First-principles data

## SeZn
PBEsol+D3(BJ)+SOC results
calculated electronic band gap: 1.22 eV
experimental value: band gap = 2.8 eV (0 K)

## orthorhombic As2Fe in Pnnm
vdW-DF results
calculated electronic band gap: 0.23 eV
experimental value: band gap = 0.22 eV (298 K)

## trigonal Al2Si2Sr in P-3m1
vdW-DF-C09 results
calculated electronic band gap: 0.00 eV

## trigonal ordered InSb0.5As0.5 in P3m1
HSE06 results
calculated electronic band gap: 0.00 eV
experimental value: InSb0.5As0.5 (alloy, zinc blende, F-43m): band gap = 0.11 eV (film, 5 K, magneto-infrared transmission)

## delta-GaSe in P63mc, +3% biaxial strain in the (0001) plane
PBE0@PBE results
calculated electronic band gap: 1.35 eV
experimental value: GaSe (P63mc): band gap = 2.3 eV (film, 3 layers, 77 K, scanning tunnelling spectroscopy)

## orthorhombic ordered In0.5Ga0.25Al0.25As in Pmm2
HSE06 results
calculated electronic band gap: 1.13 eV

## tetragonal GaH4Rb in I-4m2, under +4.5% shear between [001] and [110]
LDA results
calculated electronic band gap: 3.62 eV

## orthorhombic As4In6NP in Pmm2, -1.2% (001) biaxial strain
PBEsol results
calculated electronic band gap: 0.00 eV

## HfZr3O8 in Pmm2, +2% biaxial strain in the (010) plane
HSE06@PBE results
calculated electronic band gap: 6.13 eV

## tetragonal CdO2Sn in P4mm
HSE06@PBE results
remark: doubtful: the step to a band edge, which was taken from another method's bands, may not hold here
calculated electronic band gap: 1.13 eV

## trigonal AlBN3Sc in P3m1
rev-vdW-DF2 results
calculated electronic band gap: 2.68 eV

## niningerite (MgS)
HSE06 results
calculated electronic band gap: 3.83 eV

## body-centered cubic Al, 2 GPa
r2SCAN results
calculated electronic band gap: 0.00 eV
experimental value: Al (Fm-3m) at ambient pressure: band gap = 0 eV (a metal, no gap)

## rhombohedral Sb in R-3m
PBE+D3(BJ) results
calculated electronic band gap: 0.00 eV
experimental value: Sb (amorphous): band gap = 0.1 eV

## rhombohedral ordered In0.2Ga0.8As0.2Sb0.8 in R3m
optB88-vdW results
calculated electronic band gap: 0.00 eV

## zinc-blende GaP in F-43m
PBE results
calculated electronic band gap: 1.60 eV
experimental value: band gap = 2.25 eV (zincblende, 300 K)

## tetragonal HgKNaTe2 in P-4m2, in the unit cell of NaAgHgTe2
PBEsol results
calculated electronic band gap: 0.27 eV

## hexagonal Ge2IrNiPd2 in P-6m2
PBEsol results
calculated electronic band gap: 0.00 eV

## tetragonal FeMnPd6 in P4/mmm, -1.5% (001) biaxial strain
PBEsol results
calculated electronic band gap: 0.00 eV

## ordered GeS0.5Se0.5, two-dimensional (2D) nanosheet, -2% equibiaxial in-plane strain
HSE06@PBE results
calculated electronic band gap: 1.13 eV

## monoclinic Ge2Si4VW2 in C2/m
MS2 results
calculated electronic band gap: 0.00 eV

## rhombohedral Li2MnO8V3 in R3m
PBE results
calculated electronic band gap: 0.33 eV

## InGa3As4 in Cm, +0.8% biaxial strain in the (100) plane
rSCAN results
calculated electronic band gap: 0.33 eV
experimental value: In0.25Ga0.75As (alloy, F-43m): band gap = 1.18 eV (film, strained on GaAs, optical measurement)

## hexagonal Al3Hf2Sc2 in P6/mmm
r2SCAN results
calculated electronic band gap: 0.00 eV

## R8 Si in R-3
r2SCAN+rVV10 results
calculated electronic band gap: 0.00 eV
experimental value: Si (phase not stated): band gap = 1.12 eV (indirect, intrinsic)

## tetragonal Al2BiLuO6 in P4/mmm, in the unit cell of LaBiAl2O6
HSE06 results
calculated electronic band gap: 3.63 eV

## Mo4Te3 in R-3m, +1.6% biaxial strain in the (0001) plane
WC results
calculated electronic band gap: 0.00 eV

## hexagonal HfNbP2 in P63mc
PBEsol results
calculated electronic band gap: 0.00 eV

## tetragonal AlBIn2N4 in I-4
HSE06 results
calculated electronic band gap: 2.54 eV

## orthorhombic AlAs3BIn in Imm2
HSE06 results
calculated electronic band gap: 0.90 eV

## rhombohedral F4NaSc in R-3m
LDA (VWN) results
calculated electronic band gap: 6.14 eV

## trigonal GeSi2 in P3m1
PBEsol0 results
calculated electronic band gap: 1.67 eV